First-principles data

At the DFT (r2SCAN) level, ZrTiAg (I4mm, No. 107) shows a modulus of elasticity in shear of 46 GPa and a Young's modulus of 122 GPa.
At the r²SCAN+rVV10 level, α-Zr₂N₂S shows a calculated V(dE_g/dV) of -0.32 eV, a hydrostatic pressure coefficient of E_g of 1.9 meV per GPa and a calculated direct-gap volume deformation potential a_V of -0.76 eV.
According to r²SCAN+rVV10, Eu₄P₂O (I4/mmm, No. 139) has an atomic volume of 24.0 Å³/atom.
When LiMnO4 (Cmcm) is measured, the volume is 12.27 Å³/atom (diffraction). According to DFT (PBE), LiMnO4 (Cmcm) has an atomic volume of 13.0 Å³/atom.
At the DFT (r2SCAN) level, ThPa₂Hf₂P₅ (R-3m, No. 166) shows a calculated band gap of 0.00 eV.
According to DFT (r2SCAN), CaNiRu₂B₂ (Imma, No. 74) has a calculated band gap of 0.00 eV.
At the DFT (PBE) level, Sr₂FeO₃F (P4/nmm, No. 129) shows a magnetization M of 0.00 μB per atom.
At the r²SCAN+rVV10 level, NaNiAsO₄ (R-3, No. 148) shows a density ρ of 3.98 g/cm³ and a cohesive energy of 4.50 eV atom⁻¹.
At the rev-vdW-DF2 level, KAuO (I4/mmm, No. 139) shows a magnetization M of 0.00 μB per atom.
At the DFT (PBE) level, Sn2GeO6 (P42/mnm) shows a calculated band gap of 0.70 eV.
According to DFT (r2SCAN), Rb₄RuO₄ (C2/m, No. 12) has a formation energy from the elements of -1.36 eV atom⁻¹.
At the DFT (r2SCAN) level, Ti₆Al₂H (Fm-3m, No. 225) shows an atomic volume of 14.8 Å³/atom.
According to r²SCAN+rVV10, Ba₄Sb₂O (I4mm, No. 107) has a magnetization M of 0.00 μB per atom.
According to DFT (PBEsol), SrCa2Zr2O7 (Cmc21) (compare: mixture) has a GGA-PBEsol atomic volume of 13.70 Å³/atom and an energy of formation ΔE_f (GGA-PBEsol) of -3.306 eV atom⁻¹.
When Sb2O3 (Pccn) is measured, the optical gap is 3.3 eV (orthorhombic) and the optical gap is 3.32 eV (taking the transition as direct, at an unstated temperature, by diffuse reflectance, on a powder). According to hybrid DFT (HSE06), Sb₂O₃ (Pccn, No. 56) has a calculated min. direct gap of 2.91 eV and a calculated E_g (with SOC) of 2.90 eV.
According to r²SCAN+U, MnFeO₃(OH) (P2₁, No. 4) has a magnetization M of 0.00 μB per atom.